Within GGA-PBEsol, Rb$_3$CoH$_6$ in Fm$\bar{3}$m, cubic is found to have a G$_H$ of 15.94 GPa, a Young's modulus (Voigt–Reuss–Hill average) of 39.69 GPa, an elastic tensor component C$_{11}$ of 52.41 GPa, an elastic tensor component C$_{12}$ of 12.72 GPa and an elastic tensor component C$_{44}$ of 13.76 GPa.
InNiF$_3$ in Pm$\bar{3}$m, cubic was studied in HSE, where its electron effective mass equals 0.64 m_e.
Within GGA-PBEsol, MoAu4 in C2/m (+2% biaxial strain in the (010) plane) is found to have a total magnetic moment per atom of 0.00 Bohr magnetons per atom.
Ti2PtNiSi2 in R3m (+1.2% uniaxial strain along [11-20]) was studied in BLYP, where its atomic volume equals 16.6 Å^3/atom.
Within r²SCAN+SOC, RhPd5 in Cmmm is found to have a density of electronic states g(E) within roughly 0.2 eV on either side of the Fermi level of 1.923 states/eV per atom.
Within GGA-PBEsol, SrMoTeO$_6$ in P312, trigonal (on the lattice of SrMnTeO6) is found to have a compression modulus of 143 GPa.
Within BLYP, Lu$_4$Pd$_5$In in P4/mmm, tetragonal (on the lattice of Sc4Pd5In) is found to have a density of electronic states g(E) within roughly 0.2 eV on either side of the Fermi level of 0.532 states/eV per atom.
Within r²SCAN, RhSn$_4$ in P3$_1$21, trigonal (+2% biaxial strain in the (11-20) plane) is found to have a unit-cell edge length a of 6.909 Å, a c of 8.827 Å, a D$_{calc}$ of 8.035 g cm⁻³, a mean nearest-neighbor separation of 2.777 Å, a minimum distance from Sn to its nearest neighbors of 2.736 Å and a maximum first-shell bond length around tin of 3.442 Å. Experiment gives unstrained RhSn4 (P3121) a = 6.784, c = 8.616 Å (single crystal, 300 K, X-ray diffraction).
Within r²SCAN, Re$_2$GaC in P6$_3$/mmc, hexagonal (at 2.5 GPa) is found to have a relative volume change of -0.880 %.
Within GAM, Sn5STe4 in R-3m (-1% biaxial strain in the (10-10) plane) is found to have a theoretical minimum vertical band gap of 0.225 eV.
AuZn$_5$ in P2$_1$/m, monoclinic (-2.25% biaxial strain in the (010) plane) was studied in r²SCAN, where its maximum first-shell bond length around zinc equals 2.957 Å and its strain perpendicular to the (010) plane equals 2.466 %.
Y$_2$IrNi$_3$ in R$\bar{3}$m, rhombohedral was studied in PET-OMat-S (machine-learned potential), where its elastic tensor component C$_{44}$ equals 54.02 GPa, its Poisson's ratio ν$_H$ in the Hill approximation equals 0.319, its longitudinal wave speed c$_L$ in a polycrystal equals 4.662 km s⁻¹, its polycrystalline transverse sound velocity equals 2.404 km s⁻¹ and its Θ$_D$ (elastic) equals 318.0 K.
Xe in P63/mmc (at 1.5 GPa) was studied in LDA (remark: without LO-TO splitting), where its top zone-centre optical mode equals 78 1/cm.
Zr$_6$ZnBi$_2$ in P$\bar{6}$2m, hexagonal was studied in WC, where its atomic volume equals 22.1 Å^3/atom.
Within HSE, ordered MgHf$_{0.5}$Zr$_{0.5}$N$_2$ in P2/m, monoclinic is found to have an atomic volume of 11.3 Å^3/atom.
Within GGA-PBEsol, Cu$_2$NbVO$_6$ in R3, rhombohedral (-4.5% uniaxial strain along [0001], other dimensions held) (remark: doubtful) is found to have a hole effective mass m$_h$* harmonically averaged over directions of 2.342 m_e.